Ni2SnP (Pnma, No. 62) | DFT (PBE) | formation energy per atom -0.41 eV per atom
MgAl3B8 (Pmmm, No. 47) | DFT (PBEsol) (remark: without LO-TO splitting) | highest optical phonon frequency at Γ 962 cm-1
La4Se3S2O2 (Amm2, No. 38) | MACE-MPA-0 (machine-learned potential) (remark: without LO-TO splitting) | highest optical phonon frequency at Γ 378 cm-1
CoNi2Cu2 (R3m, No. 160) | DFT (r2SCAN) (remark: doubtful: it includes the strain energy of another functional's geometry) | formation energy per atom 0.05 eV per atom
theta-tantalum nitride | WC | mean density of states in a window of roughly ±0.2 eV centred on EF 0.035 states/eV per atom
SrC2-II (C2/c) | MACE-MPA-0 (machine-learned potential) | V/N 19.3 A^3/atom [measured: volume 19.25 Å³/atom (diffraction)]
GaScO3 (P3m1, No. 156) | MACE-MPA-0 (machine-learned potential) | V/N 11.7 A^3/atom
WZrS3Se (P3m1), +1.2% biaxial strain in the (0001) plane | GFN1-xTB (tight binding) (remark: doubtful: it relaxed to a cell whose proportions differ from the given one's by over 8%) | mean density of states in a window of roughly ±0.2 eV centred on EF 0.206 states/eV per atom | E(ε) − E(0) 3.331 meV atom⁻¹ | direction-averaged in-plane stress σip (positive for tension) 2.187 GPa
HfSnS4 (P-3m1, No. 164), at p = 1 GPa | PBE+D3(BJ) | direction-averaged hole mass mh (harmonic mean) 0.627 m_e
tungsten disulfide (WS2), freestanding sheet, under an in-plane biaxial strain of -2% | DFT (PBEsol) | calculated energy band gap 1.89 eV
PtAg (P-6m2, No. 187), uniaxial [0001] strain of +2.25% | PET-OMat-S (machine-learned potential) | E(ε) − E(0) 4.766 meV atom⁻¹ | uniaxial stress σ (positive in tension) 4.076 GPa
Pt7Si4 (Imm2, No. 44) | DFT (PBEsol) | mean density of states in a window of roughly ±0.4 eV centred on EF 0.322 states/eV per atom
CaHfCo5Ni5 (Cmm2, No. 35), uniaxial [010] strain of -1.2% | DFT (LDA) | longest Hf bond length in the first coordination shell 3.050 Å | mean lateral strain ε_lat 0.390 %
CsW2O6 (Fd-3m, No. 227), -1.5% isotropic strain within the (001) plane | DFT (PBEsol) | mean density of states in a window of roughly ±0.4 eV centred on EF 0.502 states/eV per atom | E(ε) − E(0) 5.851 meV atom⁻¹ | direction-averaged in-plane stress σip (positive for tension) -3.887 GPa
aluminum vanadate (AlVO4) (P-42_1m, No. 113) | DFT (PBEsol) (remark: without LO-TO splitting) | highest optical phonon frequency at Γ 851 cm-1
cadmium pyroborate (Cd2B2O5) (P-1, No. 2), +1.5% isotropic strain within the (010) plane | PET-OMAD-S (machine-learned potential) | E(ε) − E(0) 2.489 meV atom⁻¹ | direction-averaged in-plane stress σip (positive for tension) 2.216 GPa
monoclinic HfO2 (P21/c) | optB88-vdW | V/N 11.7 A^3/atom [measured: volume 11.53 Å³/atom (diffraction)]
Eu4PtGa12 (Im-3m) | PBE+U | largest on-site spin moment 6.690 Bohr magnetons
CoNi7Al8 (Pmmm), +1% biaxial strain in the (001) plane | MACE-MPA-0 (machine-learned potential) | V/N 12.0 A^3/atom
MnFe2CoB2 (Cm, No. 8) | DFT (PBE) | formation energy per atom -0.31 eV per atom
MnFePtNi9 (P4mm) | DFT (r2SCAN) | mean density of states in a window of roughly ±0.4 eV centred on EF 0.826 states/eV per atom | near-EF spin polarization -60.21 % | largest on-site spin moment 3.695 Bohr magnetons
stishovite (silica), at p = 2 GPa | non-SCC DFTB (tight binding) | V/N 7.4 A^3/atom [measured: SiO2 (P42/mnm) at ambient pressure: volume 7.75 Å³/atom (diffraction)]
Mg2SSe (P3m1, No. 156) | PET-OMat-S (machine-learned potential) | stiffness matrix element C44 15.26 GPa | Poisson's ratio (Hill) 0.350 | polycrystalline longitudinal sound velocity 5.174 km/s | transverse elastic wave velocity in the polycrystal 2.484 km/s | Debye temperature from elastic wave velocities 284.6 K
tetragonal palladium oxide (P4_2/mmc, No. 131) | DFT (PBE) | V/N 13.0 A^3/atom [measured: volume 12.23 Å³/atom (diffraction)]
CoBiVO5 (P-1, No. 2) | PBE+U | formation energy per atom -1.94 eV per atom
InGa5N6 (R3), +0.8% biaxial strain in the (11-20) plane | DFT (PBE) | out-of-plane strain ε⊥ for the (11-20) orientation -0.498 %
Cd2ZnN2 (I4/mmm) | DFT (PBEsol) (remark: without LO-TO splitting) | highest optical phonon frequency at Γ 651 cm-1
BaSrFeBiO6 (F-43m, No. 216) | RPBE (remark: not the ground state) | largest on-site spin moment 2.539 Bohr magnetons
NbW2MoSe8 (P-6m2) | r2SCAN+rVV10 | formation energy per atom -0.73 eV per atom
Li2IrReO6 (R3) | DFT (PBEsol) | cell parameter a 5.063 Å | c-axis lattice parameter 13.32 Å | ρ 8.229 g/cc | mean nearest-neighbour distance 1.921 Å
Sr2RuSnO6 (P4/mmm, No. 123) | SevenNet-l3i5 (machine-learned potential) | formation energy per atom -1.91 eV per atom
CaFeCoBi2 (I-4m2) | PET-OMat-S (machine-learned potential) | lowest q = 0 optical phonon frequency ν_opt (minus sign if imaginary) 55.93 cm-1